1. cubic BaTiO3 in Pm-3m, -2.4% (001) biaxial strain, out-of-plane dimension fixed: rigid-ion Morse (force field) (remark: without LO-TO splitting) highest phonon wavenumber at q = 0 (without LO–TO splitting) 694 cm⁻¹; vs observed: unstrained BaTiO3 (tetragonal perovskite, P4mm): highest zone-centre phonon 520 cm⁻¹ (powder, 300 K, Raman spectroscopy)